{"formula": "cubic BAs", "sg": "F-43m, #216", "xc": "G₀W₀@r²SCAN", "calculated G0W0 band gap to which the spectrum is shifted [eV]": 2.06, "calculated G0W0 band gap [eV]": 2.06, "measured": "band gap = 1.82 eV (zincblende)"}
{"formula": "PbZrO3", "sg": "R3c, #161", "case": "gap: G0W0, wavelength: 589, thickness: 500", "xc": "G₀W₀@r²SCAN", "calculated G0W0 band gap to which the spectrum is shifted [eV]": 4.47}
{"formula": "luzonite-type InGa3As4", "xc": "G₀W₀@r²SCAN", "calculated G0W0 band gap to which the spectrum is shifted [eV]": 1.04, "calculated G0W0 band gap [eV]": 1.04, "measured": "In0.25Ga0.75As (alloy, F-43m): band gap = 1.18 eV (film, strained on GaAs, optical measurement)"}
{"formula": "AlSbO4", "sg": "Cmm2, #35", "case": "gap: G0W0, wavelength: 589, thickness: 500", "xc": "G₀W₀@r²SCAN", "calculated G0W0 band gap to which the spectrum is shifted [eV]": 2.30, "calculated G0W0 band gap [eV]": 2.30}
{"formula": "LiLuMg18Se16S4", "sg": "P3m1, #156", "case": "gap: G0W0, wavelength: 589, thickness: 500", "xc": "G₀W₀@r²SCAN", "calculated G0W0 band gap to which the spectrum is shifted [eV]": 1.60, "calculated G0W0 band gap [eV]": 1.60}
{"formula": "Ti3O3N2", "sg": "Cmcm", "xc": "G₀W₀@r²SCAN", "calculated G0W0 band gap to which the spectrum is shifted [eV]": 2.83, "calculated G0W0 band gap [eV]": 2.83}
{"formula": "HfSi", "sg": "F-43m", "xc": "G₀W₀@r²SCAN", "calculated G0W0 band gap to which the spectrum is shifted [eV]": 0.51, "calculated G0W0 band gap [eV]": 0.51}
{"formula": "delafossite AgScO2", "sg": "R-3m", "case": "gap: G0W0, wavelength: 193, thickness: 500", "xc": "G₀W₀@r²SCAN", "calculated G0W0 band gap to which the spectrum is shifted [eV]": 3.74, "measured": "optical gap = 3.8 eV (powder, diffuse reflectance)"}